rhombohedral CuAlO2 (copper(I) aluminate) (R3m) by PW91 => V/N 11.5 A^3/atom; vs experimental value: CuAlO2 (R-3m): volume = 10.04 Å³/atom (diffraction)
alpha-stannous sulfide by rVV10 => calculated lowest direct band-gap energy E_dir 1.076 eV; vs experimental value: smallest direct gap = 1.3 eV (orthorhombic)
hcp copper (P6_3/mmc) by revPBE (remark: without LO-TO splitting) => top zone-centre optical mode 251 cm⁻¹
monoclinic NbSb2 (niobium diantimonide) (C2/m), +1.6% biaxial strain in the (010) plane by WC => calculated bandgap energy 0.00 eV
tetragonal Ta3VS10 (tantalum vanadium sulfide) (P4mm), at 1 GPa by PBE => volume strain εV -2.006 %
CsCl-type VMn by PBE => bulk modulus 240 GPa
Al2Ga4P3As3 (P1), -1% uniaxial strain along [010] by PBEsol => V/N 21.3 A^3/atom
orthorhombic KAsO2 (potassium metaarsenite) (Pbcm), -2% biaxial strain in the (100) plane by MACE-MPA-0 (machine-learned potential) => V/N 18.9 A^3/atom; vs experimental value: unstrained KAsO2 (Pbcm): volume = 18.03 Å³/atom (diffraction)
cubic SiGa (F-43m) by r2SCAN => enthalpy of formation 0.32 eV/atom
monoclinic NaO3Cl (P2_1/m) by PBEsol+D3(BJ) (remark: doubtful: it includes the strain energy of another functional's geometry) => enthalpy of formation -0.79 eV/atom; vs experimental value: NaO3Cl (P213): formation enthalpy = -365.77 kJ/mol (298 K)
L12 PdCu3 by LDA (VWN) => DOS near EF (about ±0.2 eV) 0.379 states/eV per atom
Zr2CN (Pmmn) by LDA => ΔE (vs. Fmmm phase) 1.24 meV/atom
orthorhombic W2Ag intermetallic (Fmmm) by EAM (force field) => G_VRH 82.64 GPa, Young's modulus E in the Hill approximation 218.2 GPa, isotropic Poisson ratio (VRH) 0.320, vL (polycrystal) 4.472 km/s, aggregate shear-wave velocity VS 2.299 km/s, Debye temperature from elastic wave velocities 299.1 K
trigonal Na2Li2TeSe3 (P3m1) by r2SCAN+D4 => average electron effective mass 0.27 m_0
Al4PAs3 (Pmm2) by PBEsol => average electron effective mass 0.30 m_0
Mg3FeF8 (Cmmm), +5.4% shear strain between [010] and [100] by PBEsol => maximum spin magnetic moment on a single atom 3.555 μ_B, ΔE vs. the undeformed cell 1.959 meV/atom, shear stress τ 1.031 GPa
tetragonal PbLa2Cu2O6 (lead lanthanum copper oxide) (I4/mmm) by PBE => enthalpy of formation -1.95 eV/atom
MnFePtNi (Cmmm), at 1.5 GPa by PET-OMat-S (machine-learned potential) => V/N 12.0 A^3/atom
trigonal CoRuCu intermetallic (P3m1) by MACE-MPA-0 (machine-learned potential) => G_VRH 91.13 GPa, Young's modulus E in the Hill approximation 236.5 GPa, c11 352.8 GPa, c12 142.9 GPa, c13 107.7 GPa, c33 334.1 GPa
cubic NbAg3 intermetallic (Pm-3m) by PBE => lowest ω_opt(Γ) (< 0 if imaginary) 61.80 cm⁻¹
hexagonal ZrN (zirconium(III) nitride) (P6_3/mmc) by SCAN => DOS near EF (about ±0.2 eV) 0.264 states/eV per atom
orthorhombic ZrSi2O6 (C222), +3.6% biaxial strain in the (001) plane by PBE => average electron effective mass 0.72 m_0
rhombohedral NaLiTaNbO6 (R3), +3.6% uniaxial strain along [0001] by PBE => average strain perpendicular to the loading direction -0.096 %
Al5P3As2 (I-4m2) by PBEsol => enthalpy of formation -0.51 eV/atom
NaCa2LaTi4O12 (P-42m), +0.8% biaxial strain in the (100) plane by PBE => mh* (harmonic average over directions) 1.837 m_0, ΔE vs. the undeformed cell 1.605 meV/atom, average in-plane normal stress (+ tensile, − compressive) 2.698 GPa
hexagonal KBa2PCl2 (P-6m2) by PBE => crystallographic density Dx 3.256 g/cm³, mean nearest-neighbor separation 3.210 angstrom, a-axis length 4.499 angstrom, cell parameter along the c axis 12.09 angstrom, mean bond length between the K site and its 6 nearest neighbours 3.251 angstrom
NaInPI (R3m) by r2SCAN => calculated bandgap energy 1.16 eV
tetragonal Mg2Cu5 intermetallic (I4/mmm), +3% biaxial strain in the (001) plane by PET-MAD-S 1.6 (machine-learned potential) => V/N 13.8 A^3/atom
orthorhombic dicalcium silicide by r2SCAN => lowest ω_opt(Γ) (< 0 if imaginary) 93.74 cm⁻¹
orthorhombic Ta2O5 (tantalum(V) oxide) (Pmm2), +1% biaxial strain in the (100) plane by PBE => largest O–ligand distance in the first coordination shell 2.202 angstrom, (100) out-of-plane strain -0.177 %
zinc-blende gallium bismide (F-43m) by PBE+D3 => DOS near EF (about ±0.2 eV) 0.106 states/eV per atom, G_VRH 21.28 GPa, Young's modulus E in the Hill approximation 54.36 GPa, c11 59.39 GPa, c12 31.39 GPa, c44 28.17 GPa
pyrite-type zinc diselenide by LDA (VWN) => calculated bandgap energy 0.63 eV